Calculated properties

According to DFT (LDA), Zr3C2 (P-3m1) (+1.5% biaxial strain in the (11-20) plane) has a density of states within about 0.2 eV of the Fermi level of 0.472 states/eV per atom, an energy relative to the unstrained cell of 6.349 meV/atom and a mean in-plane stress, positive in tension of 4.623 GPa.
At the WC level, cubic Li₂AgSn (F4̄3m) shows a density of states within about 0.2 eV of the Fermi level of 0.261 states/eV per atom and a mean Fermi velocity of 10.20 10⁵ m/s.
According to DFT (LDA), monoclinic Nb₂S₅ (C2/m) (remark: doubtful: it includes the strain energy of another functional's geometry) has an energy of formation of -0.69 eV/atom.
At the optB88-vdW level, cubic BiYF₆ (Fm3̄m) shows a volume of 22.5 Å³/atom.
At the DFT-r2SCAN level, tetragonal Au₂MnGeS₄ (I4̄) shows a net moment of 0.00 μB/atom.
At the DFT-HSE06 level, In3Al3P5Sb (Cm) shows a lattice constant a of 15.17 Å, a lattice constant b of 4.085 Å, a lattice constant c of 9.774 Å, a density of 3.993 g/cm³, a mean distance to the nearest neighbour of 2.442 Å and a β of the conventional cell of 105.5 °.
At the vdW-DF3-opt2 level, Au3Zn (I4/mmm) shows an energy of formation of -0.11 eV/atom.
At the DFT-PBEsol level, tetragonal Rh₃Si (P4/mmm) shows a volume of 13.1 Å³/atom.
At the DSH level, Mg3ZnSeTe3 (Cm) (+0.75% biaxial strain in the (100) plane) shows a computed band gap of 3.09 eV.
At the DFT-r2SCAN level, trigonal Be₂PbZnTe₄ (P3m1) (remark: without LO-TO splitting) shows a top optical phonon of 424 cm-1.
At the HISS+SOC level, monoclinic Be₃Hg₂Se₃Te₂ (Cm) shows a volume of 23.1 Å³/atom.
According to DFT-HSE06, TlSiO3 (P-31m) has a computed band gap of 1.01 eV.
At the DFT-r2SCAN level, trigonal Cd₂BeSeTe₂ (P3m1) shows a volume of 28.7 Å³/atom.
At the MACE-MPA-0 (machine-learned potential) level, YZrPd2Sb2 (P-3m1) shows an energy of formation of -0.88 eV/atom.
According to SevenNet-0+D3(BJ) (machine-learned potential), rhombohedral KNbO3 (R3m) (-1% biaxial strain in the (0001) plane) has a volume of 13.2 Å³/atom. In the lab, unstrained KNbO3 (P4mm) shows a volume of 12.98 Å³/atom (diffraction).
At the HISS level, monoclinic HfSn₂Se₆ (C2/m) shows a computed smallest direct gap of 1.443 eV.